First-principles data

At the DFT-PBEsol level, ZnTaVO6 (space group P1, triclinic) (biaxial ε∥ = +2%, (001) plane) (remark: without LO-TO splitting) shows a highest-frequency Γ mode without LO–TO splitting of 976 1/cm.
According to DFT-r2SCAN, Sn4PbS2Se3 (space group Imm2, orthorhombic) (at a pressure of 2 GPa) (remark: without LO-TO splitting) has a highest-frequency Γ mode without LO–TO splitting of 200 1/cm.
According to PET-OMAD-S (machine-learned potential), PbHg2ZnTe4 (space group R3m, rhombohedral) (remark: without LO-TO splitting) has a highest-frequency Γ mode without LO–TO splitting of 171 1/cm.
At the DFT-HSE06 level, K2Li2SeTe (space group P4mm, tetragonal) (remark: without LO-TO splitting) shows a highest-frequency Γ mode without LO–TO splitting of 350 1/cm.
At the DFT-PBEsol level, Au3Ga2B (space group Pmm2, orthorhombic) (remark: without LO-TO splitting) shows a highest-frequency Γ mode without LO–TO splitting of 403 1/cm.
According to DFT-PBEsol, AgInTe2 (space group P-4m2) (remark: without LO-TO splitting) has a highest-frequency Γ mode without LO–TO splitting of 171 1/cm. Measurements on AgInTe2 (I-42d) find a highest zone-centre phonon of 168 cm⁻¹ (far-infrared reflectivity).
At the MACE-MPA-0 (machine-learned potential) level, Ba2Zn2GeSn (space group P-6m2, hexagonal) (remark: without LO-TO splitting) shows a highest-frequency Γ mode without LO–TO splitting of 180 1/cm.
According to DFT-r2SCAN, K2HfCl2I4 (space group C2/m) (remark: without LO-TO splitting) has a highest-frequency Γ mode without LO–TO splitting of 295 1/cm.
At the r2SCAN+D3(BJ)-ATM level, Cs2NaTa3O9 (space group P-3m1) (remark: without LO-TO splitting) shows a highest-frequency Γ mode without LO–TO splitting of 842 1/cm.
According to DFT (LDA), CaIn3 (space group Fm-3m, cubic) (remark: without LO-TO splitting) has a highest-frequency Γ mode without LO–TO splitting of 164 1/cm.
At the DFT (LDA) level, Sr2AlVO6 (space group Fm-3m) (remark: without LO-TO splitting) shows a highest-frequency Γ mode without LO–TO splitting of 834 1/cm.
According to DFT-r2SCAN, InAl3As2Sb2 (space group R3m) (remark: without LO-TO splitting) has a highest-frequency Γ mode without LO–TO splitting of 365 1/cm.
At the DFT (LDA) level, zinc-blende gallium(III) arsenide (space group F-43m, cubic) (uniaxial [111] strain of +3.6%, laterally clamped) (remark: without LO-TO splitting) shows a highest-frequency Γ mode without LO–TO splitting of 264 1/cm. When unstrained GaAs (F-43m) is measured, the highest zone-centre phonon is 268.2 cm⁻¹ (far-infrared ellipsometry).
At the DFT-PBEsol level, IrB4 (space group R-3m, rhombohedral) (remark: without LO-TO splitting) shows a highest-frequency Γ mode without LO–TO splitting of 946 1/cm.
At the DFT-PBEsol level, SrCaAuAg (space group F-43m, cubic) (remark: without LO-TO splitting) shows a highest-frequency Γ mode without LO–TO splitting of 168 1/cm.
At the DFT-r2SCAN level, MgBeZn2Te4 (space group R3m, rhombohedral) (biaxial ε∥ = -2.4%, (10-10) plane) (remark: without LO-TO splitting) shows a highest-frequency Γ mode without LO–TO splitting of 485 1/cm.
At the HSE06+D3 level, 2H-WSe2 (space group P63/mmc) (+4.5% shear strain between [11-20] and [0001]) (remark: without LO-TO splitting) shows a highest-frequency Γ mode without LO–TO splitting of 323 1/cm. When unstrained WSe2 (P63/mmc) is measured, the highest zone-centre phonon is 310 cm⁻¹ (resonant Raman scattering).
According to DFT-PBEsol, Ta6CN5 (space group P-31m, trigonal) (remark: without LO-TO splitting) has a highest-frequency Γ mode without LO–TO splitting of 744 1/cm.
At the DFT-PBEsol level, B4PAsSb2 (space group R3m) (+0.5% uniaxial strain along [11-20]) (remark: without LO-TO splitting) shows a highest-frequency Γ mode without LO–TO splitting of 758 1/cm.
At the EAM (force field) level, γ-titanium monoaluminide (uniaxial [001] strain of -2%) (remark: without LO-TO splitting) shows a highest-frequency Γ mode without LO–TO splitting of 425 1/cm.
According to DFT-HSE06, NaGaAs (space group C2/m, monoclinic) (remark: without LO-TO splitting) has a highest-frequency Γ mode without LO–TO splitting of 266 1/cm.
At the DFT-HSE06 level, MgPt2In (space group I4/mmm, tetragonal) (remark: without LO-TO splitting) shows a highest-frequency Γ mode without LO–TO splitting of 287 1/cm.
At the DFT-PBEsol level, ScZnCoGa (space group F-43m, cubic) (remark: without LO-TO splitting) shows a highest-frequency Γ mode without LO–TO splitting of 276 1/cm.
At the PET-OMat-S+D3(BJ) (machine-learned potential) level, Ba2HgO3 (space group R-3m, rhombohedral) (remark: without LO-TO splitting) shows a highest-frequency Γ mode without LO–TO splitting of 635 1/cm.